InF3 (R-3c, No. 167), with r2SCAN cell and atomic positions
functional: LC-ωPBE
calculated energy gap: 12.19 eV
lab value: band gap = 8.2 eV

BaGa2Si2O8 (C2/c)
functional: r2SCAN
calculated energy gap: 4.81 eV

Li2In2SiSe6 (Cc)
functional: PBE0
calculated energy gap: 3.18 eV
lab value: band gap = 2.54 eV (powder)

tetragonal spinel Mn3O4, at the r2SCAN+U geometry
functional: PBEsol+DMFT at 600 K, paramagnetic
calculated energy gap: 2.40 eV

SrHI3O9 (P21/c, No. 14), with r2SCAN cell and atomic positions
functional: PBE0
calculated energy gap: 5.32 eV

orthorhombic Sb2S3
functional: PBE0
calculated energy gap: 2.56 eV
lab value: band gap = 1.72 eV (stibnite)

BeTe (F-43m), on the r2SCAN structure
functional: r²SCAN with spin-orbit coupling
calculated energy gap: 2.09 eV
lab value: band gap = 2.8 eV (indirect)

K2AgVS4 (Fddd)
functional: HSE06
calculated energy gap: 2.37 eV

ScAlO3 perovskite (Pnma)
functional: PBE0
calculated energy gap: 7.38 eV

Ca10Ge16B6O51 (Pba2, No. 32)
functional: r²SCANh
calculated energy gap: 4.82 eV

AgIO3 (Pca21, No. 29), using the r2SCAN-rVV10 relaxed structure
functional: r²SCAN0
calculated energy gap: 4.86 eV
lab value: band gap = 3.4 eV (approximate value)

zircon DyVO4
functional: HSE06
remark: 4f levels left out
calculated energy gap: 4.59 eV
lab value: band gap = 3.65 eV (powder, diffuse reflectance)